First-principles data

Task: estimate the DFT-PBE result for MgSnN2 (space group R3m).
Answer: calculated widest gap in the density of states around E<sub>F</sub> 0.317 eV and calculated gap between the highest occupied and lowest unoccupied levels 0.000 eV
Experimentally, MgSnN2 (alloy, Fm-3m) has a band gap of 2.3 eV.

Q: What does MS2 give for zinc-blende AlAs (space group F-43m)?
A: The cell volume per atom is 23.0 Å^3/atom.
When it is measured, the volume is 22.67 Å³/atom (diffraction).

Q: What does vdW-DF-cx give for Ga<sub>3</sub>InP<sub>3</sub>As (space group Amm2)?
A: The cell volume per atom is 22.8 Å^3/atom.

Q: What does DFT-r2SCAN give for a (11-20)-oriented WSiC<sub>2</sub> surface (space group P3m1) (9.3 Å thin film) (remark: doubtful: it includes the strain energy of another functional's geometry)?
A: The surface energy σ is 2.15 J/m².

Q: What does PBE+D3(BJ) give for an ultrathin sheet of thallium oxide Tl<sub>2</sub>O (space group R-3m) (1L)?
A: The ⟨d<sub>NN</sub>⟩ is 2.560 Å, the vertical distance between the top and bottom atoms is 3.066 Å and the a is 3.551 Å.

Q: What does PBE+D3(BJ) give for the V<sub>Al</sub><sup>×</sup> defect in CuAu-ordered Ga<sub>0.5</sub>Al<sub>0.5</sub>As (relative to the pure elements, supercell of 32 atoms) (remark: doubtful: it includes the strain energy of another functional's geometry)?
A: The E<sub>form</sub> is 3.65 eV.

Q: What does PET-OMAD-S+D3(BJ) (machine-learned potential) give for Al5In3Ga2As10 (space group Pm)?
A: The longitudinal sound speed in the polycrystalline material is 4.752 km s⁻¹, the aggregate shear-wave velocity V<sub>S</sub> is 2.552 km s⁻¹ and the elastic Debye temperature θ<sub>D</sub> is 295.7 K.

Q: What does PBE+D3(BJ) give for Re4S3Se2Te3 (space group Cm)?
A: The calculated density is 9.584 g cm⁻³, the ⟨d<sub>NN</sub>⟩ is 2.492 Å, the a is 26.48 Å, the unit-cell edge length b is 3.129 Å, the length of lattice vector c is 5.849 Å and the lattice parameter β (conventional cell) is 98.93 deg.

Q: What does r²SCAN+D3(BJ) give for α-SnO (remark: doubtful: it includes the strain energy of another functional's geometry)?
A: The formation energy from the elements is -1.46 eV/atom.
In experiments on it, the formation enthalpy is -280.7 kJ/mol (298 K).

Q: What does vdW-DF-cx give for the lutetium vanadium sulfide LuVS<sub>6</sub> (space group Pm)?
A: The average DOS within approximately ±0.2 eV of the Fermi level is 0.288 states/eV per atom.

Task: estimate the RPBE result for the (100) surface plane of Ag<sub>2</sub>CuSn intermetallic (space group Pmmn) (7.1 Å thin film).
Answer: work function Φ 4.14 eV

Q: What does DFT-PBEsol give for a neutral Al-on-In antisite in InAl3O6 (space group R3) (40-atom cell, from the pure elements) (remark: doubtful: it includes the strain energy of another functional's geometry)?
A: The E<sub>form</sub> is -3.21 eV.

Q: What does PBE0@PBE give for a sheet of 1T-HfS2 (space group P-3m1) (3 layers)?
A: The calculated smallest direct gap is 3.624 eV.

Q: What does DFT-PBEsol give for the (100) surface plane of indium gallium aluminum antimonide InGaAlSb<sub>3</sub> (space group Imm2) (11.1 Å thin film)?
A: The EA is 4.14 eV.

Q: What does DFT-PBE give for the (11-20) surface plane of NiAl intermetallic (space group R-3m) (8.1 Å thin film)?
A: The work function Φ is 4.17 eV.
As measured, NiAl (Pm-3m) has a work function of 4.8 eV (single crystal, (110) face).

Q: What does PBE+U give for a (010)-oriented ordered Zr<sub>0.5</sub>Ti<sub>0.5</sub>O<sub>2</sub> surface (space group P2<sub>1</sub>/m) (3.8 Å thin film) (remark: doubtful: it includes the strain energy of another functional's geometry)?
A: The surface energy σ is 0.45 J/m².

Task: estimate the DFT-r2SCAN result for the lithium tungsten oxide LiWO<sub>3</sub> (space group R-3c).
Answer: cell volume per atom 10.4 Å^3/atom

Q: What does SevenNet-0 (machine-learned potential) give for the V<sub>O</sub><sup>×</sup> defect (site 2 of 2) in magnesium tantalum oxide MgTa<sub>2</sub>O<sub>6</sub> (space group P4<sub>2</sub>/mnm) (relative to the pure elements, supercell of 36 atoms)?
A: The E<sub>form</sub> is 5.80 eV.

Q: What does RPBE give for the Br<sub>S</sub> defect in a sheet of tungsten sulfide WS<sub>2</sub> (1-in-24 replacement) (remark: doubtful: it includes the strain energy of another functional's geometry)?
A: The substitution energy is 2.14 eV.

Task: estimate the DFT (LDA) result for the Cu<sub>Fe</sub> defect (site 1 of 2) in MgZn2-type Fe<sub>2</sub>Sc (with 12.5% copper).
Answer: average DOS within approximately ±0.4 eV of the Fermi level 1.071 states/eV per atom, spin polarization near the Fermi level -8.29 %, cell spin magnetic moment 7.624 Bohr magnetons and maximum local spin moment 1.357 Bohr magnetons

Q: What does DFT-PBE give for the Sn<sub>Al</sub> defect in lithium vanadium aluminum oxide Li<sub>2</sub>VAlO<sub>4</sub> (space group P2/m) (1-in-4 replacement)?
A: The a is 5.191 Å, the unit-cell edge length b is 2.899 Å, the length of lattice vector c is 5.186 Å, the ⟨d<sub>NN</sub>⟩ (dopant site, 6-fold coordination) is 2.091 Å and the volume change per atom is 4.826 %.

Q: What does DFT (LDA) give for a (001) film of HfO2 (about 8 Å thick)?
A: The ionization energy is 5.34 eV.

Q: What does DFT-PBE give for the Mn<sub>Ir</sub> defect in IrGa<sub>3</sub> intermetallic (space group P4<sub>2</sub>/mnm) (with 25% manganese)?
A: The average DOS within approximately ±0.4 eV of the Fermi level is 0.313 states/eV per atom.

Task: estimate the DFT-PBE result for a (11-20)-oriented BiNaSeTe surface (space group R3m) (6.5 Å thin film).
Answer: EA 3.98 eV

Task: estimate the DFT-PBE result for a (11-20)-oriented ordered AlP<sub>0.5</sub>As<sub>0.5</sub> surface (space group R3m) (6.0 Å thin film).
Answer: surface energy σ 0.84 J/m²

Q: What does PET-OMat-S (machine-learned potential) give for the Co<sub>Pd</sub> defect (12-fold site) in palladium indium arsenide Pd<sub>5</sub>InAs (space group P4/mmm) (1-in-20 replacement)?
A: The substitution energy is 1.56 eV.

Q: What does DFT-PBEsol give for the thallium indium gallium carbide Tl<sub>3</sub>InGa<sub>2</sub>C<sub>3</sub> (space group P-62m) (remark: without LO-TO splitting)?
A: The highest phonon wavenumber at q = 0 (without LO–TO splitting) is 716 1/cm.

Q: What does HSEsol give for the Ge<sub>N</sub> defect in a sheet of BN (1-in-16 replacement)?
A: The calculated widest gap in the density of states around E<sub>F</sub> is 2.576 eV, the calculated gap between the highest occupied and lowest unoccupied levels is 1.790 eV, the cell spin magnetic moment is 1 Bohr magnetons and the maximum local spin moment is 0.366 Bohr magnetons.

Task: estimate the DFT (LDA) result for Hf3ZrC2N2 (space group Pmm2).
Answer: average DOS within approximately ±0.4 eV of the Fermi level 0.203 states/eV per atom

Q: What does MACE-MPA-0 (machine-learned potential) give for a (11-20)-oriented omega-phase Ti surface (4.5 Å thin film)?
A: The surface energy σ is 1.70 J/m².
Experiment gives Ti (P63/mmc) a mean surface energy of 1.7 J/m².

Q: What does DFT-PBE give for InCu3O2 (space group P2)?
A: The formation energy from the elements is -0.42 eV/atom.

Task: estimate the DFT-PBEsol result for the (11-20) surface plane of nickel germanide Ni<sub>2</sub>Ge (space group P6<sub>3</sub>/mmc) (6.0 Å thin film).
Answer: surface energy σ 1.61 J/m²